GGA-PBEsol gives chalcopyrite CuAlSe<sub>2</sub> (biaxial ε<sub>∥</sub> = -1.5%, (001) plane) (remark: doubtful) a static dielectric constant of 10. Experimentally, unstrained CuAlSe2 (I-42d) has a static permittivity of 8.28 (in the basal plane, polarised infrared reflectivity).
GGA-PBEsol gives CrP (#194) a density of states within about 0.2 eV of the Fermi level of 0.606 states/eV per atom and a mean Fermi velocity of 3.528 10⁵ m/s.
CHGNet 0.3.0 (machine-learned potential) predicts that BeCe<sub>2</sub>As<sub>2</sub>Te (#187) (under 1.5 GPa) (remark: doubtful: it relaxed to a cell whose proportions differ from the given one's by over 8%) has a volume of 30 Å³/atom.
GGA-PBE predicts that GeSi<sub>2</sub>O<sub>6</sub> (#5) has an electron effective mass of 0.53 m_e.
PBE+D3(BJ) gives VW2NbS8 (Pmm2) (+1% uniaxial strain along [100]) a longest distance from V to its first shell of neighbours of 2.370 Å and a mean transverse strain of -0.174 %.
GGA-PBEsol gives LiNbO3-type LiTaO<sub>3</sub> a static dielectric constant of 40. In experiments on it, the static permittivity is 43 (trigonal, single crystal).
r²SCAN gives In<sub>5</sub>Al<sub>3</sub>N<sub>8</sub> (#12) (C2/m ordered phase, 50% dissimilar pairs) (remark: doubtful: the cells may differ in a second way, such as a distortion that only some of them made, so their differences needn't come from the stated change) a calculated band gap of 1.7 eV.
GGA-PBE predicts that Cd<sub>2</sub>In<sub>2</sub>O<sub>5</sub> (#194) (remark: without LO-TO splitting) has a highest zone-center phonon of 551 cm-1.